Simulation summary

At the r²SCAN level, monoclinic MnFe3B4 (space group C2/c, monoclinic) shows a mass density of 6.751 g/cc, a mean nearest-neighbor separation of 1.967 Å, a lattice parameter a of 5.854 Å, a cell length b of 15.23 Å, a lattice constant c of 4.141 Å and a lattice parameter β (conventional cell) of 134.9 deg. According to HLE17, orthorhombic MgHgZnSe3 (space group Imm2, orthorhombic) has a mh* (harmonic average over directions) of 0.415 mₑ. According to BEEF-vdW, rhombohedral Ca2Ni3Ga (space group R-3m, rhombohedral) has a formation energy of -0.32 eV per atom. According to r²SCAN+D3(BJ), C26H8Br2F14N2O4 (space group P-1) (at 2 GPa) has an average volume per atom of 10.1 Å3/atom. Experiment gives C26H8Br2F14N2O4 (P-1) at ambient pressure a volume of 11.57 Å³/atom (100 K, diffraction).